{"formula": "rhombohedral LuLaCO", "sg": "R3m", "xc": "GGA-PBEsol", "formation energy [eV per atom]": -1.60}
{"formula": "purple plague (AuAl2)", "sg": "Fm-3m", "case": "at 5 GPa", "observed": "AuAl2 (Fm-3m) at ambient pressure: volume 18.00 Å³/atom (diffraction)", "xc": "MACE-MPA-0 (machine-learned potential)", "volume per atom [Å³ per atom]": 17.8}
{"formula": "orthorhombic W2VTiN2", "sg": "C222_1", "case": "under biaxial strain of -3% in the (001) plane", "xc": "LDA", "volume per atom [Å³ per atom]": 10.7}
{"formula": "tetragonal Au3RbBrICl2", "sg": "P4/mmm", "xc": "PET-OMat-S (machine-learned potential)", "remark": "doubtful: it relaxed to a cell whose proportions differ from the given one's by over 8%", "volume per atom [Å³ per atom]": 31.7}
{"formula": "PbPtF6", "sg": "R-3m", "xc": "PBE0@PBE", "calculated electronic band gap [eV]": 4.49}
{"formula": "trigonal Sn2CuAu", "sg": "P-3m1", "case": "under biaxial strain of +0.8% in the (0001) plane", "xc": "PET-MAD-S 1.6 (machine-learned potential)", "volume per atom [Å³ per atom]": 20.9}
{"formula": "Ca3FeF8", "sg": "Cmcm", "xc": "r²SCAN", "highest spin moment of any atom [μ_B]": 3.720}
{"formula": "cubic KCsTeCl6", "sg": "F-43m", "case": "uniaxially strained by +2% along [110], zero transverse strain", "xc": "GGA-PBEsol", "calculated direct band gap [eV]": 2.810}
{"formula": "SnCdCl4", "case": "ultrathin sheet", "xc": "GGA-PBEsol", "ionization potential (IP) [eV]": 6.85}
{"formula": "SbBN2", "sg": "Pmmn", "xc": "LDA", "DOS within ~0.2 eV of E_F [states/eV per atom]": 0.276}
{"formula": "orthorhombic SbTaO4", "sg": "Cmmm", "xc": "GGA-PBEsol", "conduction-band effective mass [m_0]": 0.43}
{"formula": "monoclinic PbHfSr2O6", "sg": "C2/m", "xc": "GGA-PBEsol", "formation energy [eV per atom]": -2.66}
{"formula": "trigonal HfWS4", "sg": "P-3m1", "xc": "PBE+D3(BJ)", "formation energy [eV per atom]": -1.14}
{"formula": "Ba2MnSnO6", "sg": "P-3m1", "xc": "RPBE", "net magnetic moment μ [Bohr magnetons per atom]": 0.30}
{"formula": "rhombohedral Nb2Ti2ZrN5", "sg": "R3m", "case": "under uniaxial strain of -1.2% in the [0001] direction", "xc": "LAK", "remark": "doubtful: the k-mesh, or the interpolation on it, may be too coarse", "DOS within ~0.2 eV of E_F [states/eV per atom]": 0.431}
{"formula": "CdMnO2", "sg": "R3m", "xc": "GGA-PBE", "remark": "not the ground state", "formation energy [eV per atom]": -1.15}